Within r2SCAN+U+rVV10, CoReCl6 (space group P312) is found to have a volume of 23 Å³ per atom. Ni2Co2O5 (space group C2/m) was studied in r2SCAN+U, where its volume equals 9 Å³ per atom. red lead (space group C2/m) was studied in r²SCAN, where its volume equals 17 Å³ per atom. When Pb3O4 (Pbam) is measured, the volume is 18.17 Å³/atom (140 K, diffraction). Within r2SCAN+rVV10, BiAu3S3 (space group R3c) is found to have a volume of 22 Å³ per atom. Eu2BeZnSi2 (space group P-6m2) was studied in r²SCAN, where its volume equals 21 Å³ per atom. K3Ni2PdF9 (space group P4/mmm) was studied in r2SCAN+U, where its volume equals 14 Å³ per atom. Li9BN4 (space group C2/m) was studied in HSE06, where its volume equals 9 Å³ per atom. Within r²SCAN, Hf3Ir3Ge2Sb (space group P-62m) is found to have a volume of 17 Å³ per atom. Within r²SCAN, PtCu2Te (space group I-4) is found to have a volume of 17 Å³ per atom. CsTa3S6 (space group P-62m) was studied in r2SCAN+rVV10, where its volume equals 25 Å³ per atom. CaMnF5 (space group Immm) was studied in r2SCAN+U, where its volume equals 15 Å³ per atom. In the lab, CaMnF5 (P2/c) shows a volume of 14.28 Å³/atom (293 K, diffraction). Li3MnSb2 (space group Ibam) was studied in r²SCAN, where its volume equals 21 Å³ per atom. RbLi2F3 (space group Pnma) was studied in r²SCAN, where its volume equals 14 Å³ per atom. NbOsSi (space group P-62m) was studied in PBE, where its volume equals 15 Å³ per atom. ordered Cs0.5Li0.5HgBr3 (space group I4/mcm) was studied in r2SCAN+rVV10, where its volume equals 38 Å³ per atom. Within r2SCAN+U, BaCo4SnO7 (space group I-4) is found to have a volume of 13 Å³ per atom.